Calculated properties

Q: What does r²SCAN give for PdAg (space group No. 194)?
A: The magnetic moment per atom is 0.0 μ_B/atom.

Task: estimate the r²SCAN+U result for Ca2V3O8 (space group No. 12) (remark: the magnetic order is undecided).
Answer: largest local moment 0.81 μ_B, volume magnetization μ_0M 0.22 T and energy of the lowest non-ferromagnetic order relative to the ferromagnetic state 0.0 meV per magnetic atom

Q: What does r²SCAN give for Li2Cd3GeTe4S2 (space group No. 1)?
A: The density is 4.86 g/cc, the energy relative to competing phases is 58 meV per atom and the cohesive energy (E_coh) is 2.79 eV/atom.

Task: estimate the r²SCAN result for Ta2BC (space group Cmcm).
Answer: enthalpy of formation -0.7 eV/atom

Task: estimate the r²SCAN result for Sr3Ga2P4 (space group No. 15).
Answer: magnetic moment per atom 0.0 μ_B/atom

Q: What does AMSET without the carriers' screening of phonons (r²SCAN's bands fitted to HSE06's, with spin-orbit coupling) give for KTlIn2TeSe3 (space group No. 4) (temperature: 600, bands: hse06, carriers: electrons, doping: 19)?
A: The electron mobility at 600 K (AMSET) is 10 cm² V⁻¹ s⁻¹, the AMSET electron mobility along the second-best axis at 600 K is 7 cm² V⁻¹ s⁻¹, the fraction of electron scattering due to polar phonons in the pure crystal at 600 K is 97 %, the electron POP scattering rate at 600 K (undoped crystal) is 321.8 per ps, the electron drift mobility μ computed using AMSET at a carrier density of 10¹⁹ cm⁻³ and 600 K is 10 cm² V⁻¹ s⁻¹ and the electrical conductivity at an electron concentration of 10¹⁹ cm⁻³ and 600 K (AMSET) is 16 S/cm.

Task: estimate the Meep, on r²SCAN+rVV10 with the gap of HSE06 result for Bi4Se5S (space group No. 11).
Answer: polarization extinction ratio (PER) of the wire grid at 365 nm 48.7 dB and wire-grid transmission for the passed polarisation at 365 nm 59 %

Task: estimate the HSE06 result for Y2VO4(PO4) (space group No. 119).
Answer: calculated bandgap energy 4.7 eV

Task: estimate the r²SCAN result for La3Lu5Pd4 (space group No. 123).
Answer: shear elastic modulus 29 GPa and Young's modulus 75 GPa

Task: estimate the GGA-PBEsol result for TiV2C3 (space group No. 164).
Answer: phonon-limited resistivity along the most conductive direction at room temperature 36.08 micro-ohm cm, maximum-to-minimum directional resistivity ratio 1.01, phonon-limited electrical resistivity at 77 K from the Ziman formula 2.46 micro-ohm cm, phonon-limited TCR at room temperature 0.449 % per K, τ_Drude(300 K) 6.6 fs and PBEsol plasma energy 4.53 eV

Q: What does r²SCAN+rVV10 give for the (001) surface of TaSiAs (space group P4/nmm)?
A: The surface energy γ is 1.2 J/m^2.

Task: estimate the HSE06 result for ZnPtO2 (space group No. 12).
Answer: calculated bandgap energy 1.3 eV

Task: estimate the r²SCAN+rVV10 result for YPSe4 (space group No. 2).
Answer: magnetic moment per atom 0.0 μ_B/atom

Task: estimate the HSE06 result for SrGe2Br6 (space group Pa-3).
Answer: magnetic moment per atom 0.0 μ_B/atom

Task: estimate the r²SCAN with independent particles and HSE06's gap result for Cs3Ti2S2Br7 (space group No. 63).
Answer: difference in optical absorption threshold between polarizations 0.31 eV, IPA optical dielectric constant 4.31, theoretical maximum solar cell efficiency for a film 500 nm thick 12.8 % and α(589 nm) 0.00 per μm

Q: What does r²SCAN give for CuNb2O6 (space group No. 23)?
A: The average volume per atom is 12 Å³/atom.
Experiment gives CuNb2O6 (Pbcn) a volume of 11.26 Å³/atom (diffraction).

Q: What does r²SCAN+D4 give for As2Te2Se (space group No. 12)?
A: The shear elastic modulus is 15 GPa and the Young's modulus is 37 GPa.

Q: What does r²SCAN give for AlTi3N2 (space group No. 194)?
A: The average interband ε_2 from 800 to 2500 nm is 40.0, the ⟨σ_abs⟩/V over the 700–1350 nm band for a small sphere in H₂O is 3.5 μm² per μm³ and the ⟨σ_abs⟩/V over the 400–700 nm band for a small sphere in H₂O is 17.2 μm² per μm³.

Task: estimate the r²SCAN result for LiYMgWN4 (space group No. 7) (remark: without LO-TO splitting).
Answer: highest optical phonon frequency at Γ 903 cm⁻¹

Q: What does r²SCAN+U give for CsVO2 (space group No. 122)?
A: The magnetic moment per atom is 0.0 μ_B/atom.

Q: What does phonons alone in r²SCAN, at 300 K give for Ti2Be2C3 (space group R-3m)?
A: The mean free path of conduction electrons at room temperature with the r2SCAN meta-GGA is 22.7 nm.

Q: What does r²SCAN give for the (001) surface plane of SrTiPd2Sb2 (space group No. 122)?
A: The ionisation energy is 3.4 eV.

Task: estimate the r²SCAN result for the (210) surface of ErTaRu2 (space group Fm-3m).
Answer: workfunction 3.6 eV

Q: What does r²SCAN, harmonic give for MoBe4C3 (space group No. 194) (element: Mo)?
A: The RMS displacement of Mo along one axis at 298 K (r2SCAN) is 0.039 Å.